{"formula": "BCoNi", "sg": "Ima2, No. 46", "case": "-1% equibiaxial strain in (001)", "xc": "DFT-PBE", "density of states within about 0.2 eV of the Fermi level [states/eV per atom]": 1.049, "spin polarisation near the Fermi level [%]": -38.27, "largest spin moment on one atom [μB]": 0.481, "energy relative to the unstrained cell [meV/atom]": 2.155, "mean in-plane stress, positive in tension [GPa]": -4.014}
{"formula": "Mo3S7TaTe", "sg": "Cm, No. 8", "case": "-1% equibiaxial strain in (100)", "xc": "r²SCAN+D3(BJ)", "lattice constant a [Å]": 25.77, "lattice constant b [Å]": 3.225, "lattice constant c [Å]": 5.576, "density [g/cm³]": 6.023, "mean distance to the nearest neighbour [Å]": 2.430, "shortest distance from S to its first shell of neighbours [Å]": 2.389}
{"formula": "CCd2Rb4S2", "sg": "P4/mmm, No. 123", "case": "at 1.5 gigapascals", "xc": "DFT-PBEsol", "volume [Å³ per atom]": 26.1}
{"formula": "BInNSb", "sg": "Cm, No. 8", "xc": "PBE+D3(BJ)", "density of states within about 0.2 eV of the Fermi level [states/eV per atom]": 0.347, "mean Fermi velocity [10⁵ m/s]": 6.559}
{"formula": "ReSSe", "sg": "R3m, No. 160", "xc": "PBE+D3(BJ)", "volume [Å³ per atom]": 17.9}
{"formula": "Ga5AlN6", "sg": "Cm", "case": "+4.5% biaxial strain in the (100) plane, other dimensions held", "xc": "RPBE", "hole mass (harmonic mean over directions) [m_e]": 0.349, "energy relative to the unstrained cell [meV/atom]": 53.31, "mean in-plane stress, positive in tension [GPa]": 14.39}
{"formula": "GeS2", "sg": "I-42d", "case": "on the lattice of SiS2", "xc": "DFT (LDA)", "mean distance to the nearest neighbour [Å]": 2.205, "mean distance from the Ge site to its 4 nearest neighbours [Å]": 2.205}
{"formula": "Al3AsP2", "sg": "Cm, No. 8", "xc": "RPBE", "hole mass (harmonic mean over directions) [m_e]": 0.315}
{"formula": "filled skutterudite LaOs4P12", "sg": "Im-3, No. 204", "xc": "DFT-PBEsol", "lattice constant a [Å]": 8.072, "density [g/cm³]": 8.030, "mean distance to the nearest neighbour [Å]": 2.364, "lab value": "a = 8.082 Å"}
{"formula": "OSTi2", "sg": "Imm2, No. 44", "case": "uniaxial strain ∥ [100]: +2%", "xc": "MACE-MPA-0 (machine-learned potential)", "volume [Å³ per atom]": 13.7}
{"formula": "HfO6RuSr2", "sg": "C2/m, No. 12", "xc": "TPSS", "density of states within about 0.2 eV of the Fermi level [states/eV per atom]": 0.262, "spin polarisation near the Fermi level [%]": -99.75, "largest spin moment on one atom [μB]": 1.404}
{"formula": "GeN2Zr", "sg": "P4/mmm, No. 123", "xc": "MACE-MPA-0 (machine-learned potential)", "volume [Å³ per atom]": 12.3}
{"formula": "Mo4SSe3Te4", "sg": "P3m1", "case": "-0.8% biaxial strain in the (0001) plane", "xc": "PET-OMat-S+D3(BJ) (machine-learned potential)", "volume [Å³ per atom]": 21.3}
{"formula": "Ba2HfO6Ti", "sg": "Fm-3m, No. 225", "xc": "DFT (LDA)", "remark": "doubtful: the cells may differ in a second way, such as a distortion that only some of them made, so their differences needn't come from the stated change", "density [g/cm³]": 7.545, "mean distance to the nearest neighbour [Å]": 2.155}
{"formula": "FHfN", "sg": "F-43m, No. 216", "case": "-3.6% axial strain along [111] at fixed cross-section", "xc": "r²SCAN+D3(BJ)-ATM", "mean electronic relative permittivity": 5.597}
{"formula": "LiGaSe2", "sg": "Pna21", "xc": "DFT-PBEsol", "energy of formation [eV per atom]": -0.88}
{"formula": "Fe3Ni3Pt2", "sg": "Pmmm, No. 47", "case": "under +1.5% shear between [100] and [010]", "xc": "DFT-PBE", "mean distance to the nearest neighbour [Å]": 2.597, "shortest distance from Fe to its first shell of neighbours [Å]": 2.597, "longest distance from Fe to its first shell of neighbours [Å]": 2.636}
{"formula": "Ag5Au4Sn3", "sg": "P3m1, No. 156", "xc": "DFT (LDA)", "density of states within about 0.4 eV of the Fermi level [states/eV per atom]": 0.235}
{"formula": "C2Ge4Si5Sn", "sg": "Cm, No. 8", "case": "+2.4% axial strain along [100] at fixed cross-section", "xc": "SCAN", "density of states within about 0.4 eV of the Fermi level [states/eV per atom]": 0.047, "energy relative to the unstrained cell [meV/atom]": 5.710, "uniaxial stress, positive in tension [GPa]": 4.280}
{"formula": "O8Si3Ti", "sg": "C2, No. 5", "xc": "DFT-HSE06", "calculated smallest direct gap [eV]": 6.373}
{"formula": "HfO4V", "sg": "Cmmm, No. 65", "xc": "SevenNet-0 (machine-learned potential)", "volume [Å³ per atom]": 11.5}
{"formula": "NaMgSb", "sg": "P4/nmm", "case": "-3.6% biaxial strain in the (001) plane, other dimensions held", "xc": "MS2", "calculated smallest direct gap [eV]": 1.329}
{"formula": "Cd3O8Sn5", "sg": "P4mm, No. 99", "xc": "MACE-MPA-0 (machine-learned potential)", "remark": "doubtful: it includes the strain energy of another functional's geometry", "energy of formation [eV per atom]": -1.26}
{"formula": "A-type Pr2O3", "sg": "P-3m1", "case": "+2% biaxial strain in the (10-10) plane", "xc": "LDA (VWN)", "density of states within about 0.2 eV of the Fermi level [states/eV per atom]": 3.620, "spin polarisation near the Fermi level [%]": 100, "largest spin moment on one atom [μB]": 1.925}